Calculated properties

* orthorhombic PtSn4 [Ccce, no. 68]: r2SCAN meta-GGA volume 24 Å³/atom; vs lab value: volume = 23.39 Å³/atom (diffraction)
* tetragonal Na3NbO8 [I-42m, no. 121]: vdW-DF3-opt2 volume 12 Å³/atom
* orthorhombic PbSnZnTe3 [Imm2, no. 44]: r2SCAN meta-GGA volume 30 Å³/atom
* anti-NiAs-type RhB: MACE-MPA-0 (machine-learned potential) volume 10 Å³/atom
* trigonal Ta2AgTe4 [P3m1, no. 156]: r2SCAN+rVV10 volume 26 Å³/atom
* orthorhombic Sr2InBi5 [Cmmm, no. 65]: r2SCAN+SOC volume 32 Å³/atom
* tetragonal Ta5NbSi4 [P4/m, no. 83]: optPBE-vdW volume 16 Å³/atom
* tetragonal InS [I4/mmm, no. 139]: WC volume 22 Å³/atom; vs lab value: InS (Pnnm): volume = 23.29 Å³/atom (diffraction)
* ScNbRuIn [P4mm]: DFT (PBEsol) volume 18 Å³/atom
* tetragonal Mg3Hg2S3Te2 [I-4m2, no. 119]: PET-MAD-S 1.6 (machine-learned potential) volume 28 Å³/atom
* HfPtO4 [C2/m]: rev-vdW-DF2 volume 12 Å³/atom
* BaBi [P63/mmc]: r2SCAN meta-GGA volume 45 Å³/atom
* AlO [Imm2]: HSE06 hybrid DFT volume 15 Å³/atom
* monoclinic Ag3MnF7 [Cm, no. 8]: PET-OMat-S (machine-learned potential) volume 15 Å³/atom
* WMn2Ge [P4/mmm]: MACE-MPA-0 (machine-learned potential) volume 13 Å³/atom
* CoAg3Cu4 [P2/m]: SevenNet-0 (machine-learned potential) volume 14 Å³/atom
* monoclinic WTa2Al8 [C2/m, no. 12]: PET-MAD-S 1.6 (machine-learned potential) volume 15 Å³/atom
* Hg3Zn2S5 [I-4m2]: MACE-MPA-0 (machine-learned potential) volume 24 Å³/atom
* Co2AuSn4 [R-3m]: DFT (PBEsol) volume 19 Å³/atom
* cubic Sr2MnReO6 [Fm-3m, no. 225]: DFT (PBEsol) (remark: doubtful) volume 12 Å³/atom
* PtSbS [P213], at 2 GPa: MS-PBEl volume 20 Å³/atom
* tetragonal Hf2ZrGeO8 [P-42m, no. 111]: LAK volume 11 Å³/atom
* tetragonal TiRu2Ni3Al4 [P4mm, no. 99]: DFT (PBEsol) volume 13 Å³/atom
* Ag3Cu3Pt [Cmcm], +0.5% biaxial strain in the (100) plane: optPBE-vdW volume 15 Å³/atom
* tetragonal Ca2TiGeO6 [I4/m, no. 87]: MACE-MPA-0 (machine-learned potential) volume 11 Å³/atom
* rhombohedral Hg2Zn5S5Se2 [R3m, no. 160], +1.6% biaxial strain in the (0001) plane: Stillinger-Weber (force field) volume 23 Å³/atom
* tetragonal Ta5WTi4 [P4/mmm, no. 123], at 3 GPa: r2SCAN meta-GGA volume 17 Å³/atom
* SrTa2O6 [P4/mmm], +1% biaxial strain in the (001) plane: r2SCAN meta-GGA volume 14 Å³/atom; vs lab value: unstrained SrTa2O6 (Pnma): volume = 13.12 Å³/atom (diffraction)
* rhombohedral In3Al4P4As3 [R3m, no. 160]: MACE-MPA-0 (machine-learned potential) volume 24 Å³/atom
* MgCuSn2Sb4 [I-4]: r2SCAN meta-GGA volume 32 Å³/atom
* tetragonal TiCr5In2 [P-4m2, no. 115]: OFR2 volume 14 Å³/atom
* Au6CuAl2 [C2/m], +2.4% biaxial strain in the (001) plane: r2SCAN meta-GGA volume 17 Å³/atom